We ran SCAN+rVV10 on YAlO3 in Imma (uniaxial [100] strain of -3%) and found that its V/N is 9.8 A^3/atom. When unstrained YAlO3 (P63/mmc) is measured, the volume is 12.34 Å³/atom (diffraction).
When η-AuSn4 in Ccce (biaxially strained by -0.8% in the (010) plane) is calculated with r²SCAN, the V/N is 25.3 A^3/atom. In experiments on unstrained AuSn4 (Aea2), the volume is 24.84 Å³/atom (diffraction).
When CaReF6 in R-3 (biaxially strained by +1% in the (11-20) plane) is calculated with HSE, the V/N is 18.8 A^3/atom.
When Sn2Ge2S3Se in Cm is calculated with SevenNet-l3i5 (machine-learned potential) (remark: doubtful: it relaxed to a cell whose proportions differ from the given one's by over 8%), the V/N is 24.7 A^3/atom.